DFT results

When gaseous YHCl2 (name: dichlorohydridoyttrium) is calculated with binary-encounter-Bethe (BEB) theory on Hartree-Fock orbitals with an ωB97M-V threshold (remark: not checked against measurements; Hartree-Fock's electronic state may differ from DFT's), the ⟨σ_ion v⟩ for Maxwellian electrons at kT_e = 2 eV is 2.7e-16 m³/s, the ⟨σ_ion v⟩ for Maxwellian electrons at kT_e = 3 eV is 2.4e-15 m³/s, the ⟨σ_ion v⟩ for Maxwellian electrons at kT_e = 5 eV is 1.7e-14 m³/s and the ⟨σ_ion v⟩ for Maxwellian electrons at kT_e = 10 eV is 8.3e-14 m³/s. We ran r2SCAN on V_OH defect (one H inside an O vacancy) in a-In-Ga-Zn-O with In:Ga:Zn = 1:4:1 (Fermi level at the conduction-band minimum, relative to ½O2 and ½H2) (remark: a learned potential made the glass; not checked against measurements; some of its traps are shallow in r2SCAN, and may ionise in a larger cell) and found that its formation energy standard deviation among defect sites, charge -1 is 0.41 eV. When a full inhibitor layer of acetic acid (bound by AcOH → C2H3O* + O* + ½ H2) on bare Mo(110) (1.54 nm² cell, 3.9 molecules per nm²) is calculated with r²SCAN+rVV10 (remark: the first product reacted further), the work function is 3.94 eV. We ran r²SCAN on r²SCAN+rVV10 geometries on an O atom (bonded to C, and to Zr of the surface) of intact adsorbed acetic acid on bare, unpassivated (-111) surface of the monoclinic polymorph of ZrO2 (adsorbed at an areal density of 0.75/nm²) (remark: at best metastable, as a reacted form is lower) and found that its ground-state QTAIM charge of O is -1.26 e, its Q_Bader of O (final state, incl. core-hole charge) is -0.72 e and its gain in QTAIM electron population of the adsorbate due to the core hole (exaggerates the charge transfer) is 0.32. We ran r2SCAN on an O atom (bonded to 3 In; to 4 In without the defect; 2.56 Å from the defect) at an O vacancy holding one H (charge -1; as H on metal; the missing O was bonded to 3 In and 1 Ga; nearest metals In at 2.2 Å, In at 2.2 Å, Ga at 2.6 Å, In at 2.9 Å and In at 3.0 Å) in amorphous multicomponent oxide with In, Ga and Zn cations in a mole ratio of 4:1:1 (remark: not checked against measurements; a learned potential made the glass; metals trap two of the electrons, and in HSE06 such forms are almost never as stable as charge +1; includes a lasting rearrangement of the glass; without the cell's charged background, about 0.2 eV higher per unit of positive charge; with the core hole its sign may differ) and found that its ΔEB(O 1s, initial state) with respect to the pristine-film O average is 0.56 eV and its initial-state chemical shift of the O 1s XPS binding energy from the same atom's defect-free value is -0.06 eV. When a near-interface Si dangling bond with two Si and one Ge back-bonds in the HfO2/SiO2/Si-strained Si0.75Ge0.25(001) stack (0.4 Å into the Si0.75Ge0.25 from interface 1, the upper (001) face of Si0.75Ge0.25 against SiO2, total charge 0, reaction: among the atoms of Si• + HF, a step that breaks Ge-Si, Hf-F and O-H and forms Si-F and Si-H) is calculated with r²SCAN+rVV10 + transition-state theory with a kT/h prefactor (remark: one path at one site in one model; a more direct path may be much lower; not checked against measurements), the log10 of the forward rate constant (s⁻¹) from the ZPE-corrected barrier at 125 °C is -21.1, the log10 of the forward rate constant (s⁻¹) from the ZPE-corrected barrier at 400 °C is -7.0, the log10 of the ZPE-corrected reverse rate constant in s⁻¹ at 125 °C is -12.1 and the log10 of the ZPE-corrected reverse rate constant in s⁻¹ at 400 °C is -1.7. We ran r2SCAN on La3Sn4 [Cmcm] (axes a < b < c) and found that its lattice constant a is 4.583 angstrom, its unit-cell edge length b is 11.975 angstrom and its c is 15.997 angstrom. Experiment gives it a = 4.514, b = 11.904, c = 15.838 Å (single crystal, single-crystal X-ray diffraction, on the paper's own axes). We ran HSE06 on a vacant In site in monoclinic InGaZnO4 [P2/m] (Ga and Zn ordered in rows, charge -2, spin 1/2, on the In site with 6 O at a mean 2.19 Å, about Cs symmetry, nucleus: In with 6 O at 2.13 to 2.23 Å, 5.07 Å from the atom with the most spin, mean of 2 alike) and found that its Voronoi spin population of the atom is 0.000 electrons. We ran r²SCAN+rVV10 on an isolated Pt adatom on H-passivated Si(111) with one H per top-layer Si atom (remark: it lies within the top layers, so is no ordinary adatom) and found that its shortest distance to an Si atom at the most stable adsorption site is 2.39 angstrom, its height h at the preferred adsorption site, above the top atom of the clean surface is -1.55 angstrom and its adatom local spin magnetic moment, magnitude, by Hirshfeld analysis at the energetically most favorable site is 0.00 Bohr magnetons. We ran scalar-relativistic r²SCAN on an isolated pair of neutral Ga and Au atoms (lowest electronic state found, spin-unrestricted) and found that its mean-square total spin ⟨S²⟩ at a distance of 0.35 Å is 2.02, its mean-square total spin ⟨S²⟩ at a distance of 0.4 Å is 2.02, its mean-square total spin ⟨S²⟩ at a distance of 0.45 Å is 2.02, its mean-square total spin ⟨S²⟩ at a distance of 0.5 Å is 2.01, its mean-square total spin ⟨S²⟩ at a distance of 0.6 Å is 2.01 and its mean-square total spin ⟨S²⟩ at a distance of 0.7 Å is 2.01. We ran ωB97M-V/SMD//B3LYP-D4 with no outer waters on the aqueous speciation reaction [Zr(OH)4(H2O)2] + C2H8O7P2 = [Zr(C2H5O7P2)(OH)(H2O)4] + H2O (ligand, in any protonation state: 1-hydroxyethane-1,1-diphosphonate) (remark: not checked against measurements, and ωB97M-V/SMD's mean absolute error on binding constants is 8.1 log units) and found that its log K at 25 °C is 19.1 and its standard Gibbs free energy of reaction at 25 °C is -109.0 kJ/mol. We ran r²SCAN+rVV10//rev-vdW-DF2 on the surface reaction CH3C(CH)O(ads) + O(ads) → CH3C(C)O(ads) + OH(ads) on Cu(111) (remark: not checked against measurements) and found that its reaction energy relative to isolated adsorbed species, without coadsorbate interactions is 0.29 eV. When the aqueous cleavage of the Si-O bond of Si(OSiH3)(OH)2-OSiH3 (a cluster model of SiO2) by HF2⁻ with NH4⁺ (3 further explicit waters, etchant at 1 mol/L, its parts already together, associative path) is calculated with ωB97M-V/C-PCM//B3LYP-D4 (remark: this method missed its lab check; in ωB97M-V/SMD it lies below a neighboring minimum, so is no barrier from that side), the G(TS2) − G(separated reactants) for H transfer at 25 °C is 36.3 kJ/mol and the ΔG(TS3, Si–O cleavage) vs. separated reactants at 25 °C is 40.8 kJ/mol. When the reaction O-H* + HfCp(NMe2)3 → O-Hf(C5H5)(NMe2)2* + HNMe2 (HfCp(NMe2)3 = (cyclopentadienyl)tris(dimethylamido)hafnium) at a full inhibitor layer of ethanol (bound by EtOH + OH* → C2H5O* + H2O; 5.9 per nm²) on a-HfO2 (6.7 OH/nm²) (cell footprint 1.19 nm², gas pressure set to 10 Pa) is calculated with transition-state theory on r²SCAN+rVV10 (remark: not checked against measurements; a surface atom is drawn up, over an unknown barrier; an unconfirmed saddle; one patch of a glass that a learned potential made; with estimated vibrations), the log10 of the net turnover frequency in s⁻¹ at 150 °C, neglecting competing reactions is -27.3, the log10 of the net turnover frequency in s⁻¹ at 250 °C, neglecting competing reactions is -23.4 and the log10 of the net turnover frequency in s⁻¹ at 350 °C, neglecting competing reactions is -20.8. When a full inhibitor layer of butanoic acid (bound by nPrCOOH → C4H7O* + O* + ½ H2) on clean tungsten (110) surface (surface cell area 1.48 nm², 4.0 molecules nm⁻²) is calculated with RPBE//r²SCAN+rVV10 (remark: r2SCAN+rVV10 missed its lab check on layers' densities and losses; the first product reacted further), the mean per-molecule reaction energy (ΔE) is -1.77 eV and the reaction energy for re-adsorption of the most weakly bound molecule is -0.69 eV. When the formation of the GaF2⁺/Cl⁻ ion pair in electron collisions with free GaF2Cl molecules is calculated with CCSD(T)//ωB97X-D3(BJ) (remark: not checked against measurements), the thermochemical threshold at 0 K is 9.88 eV.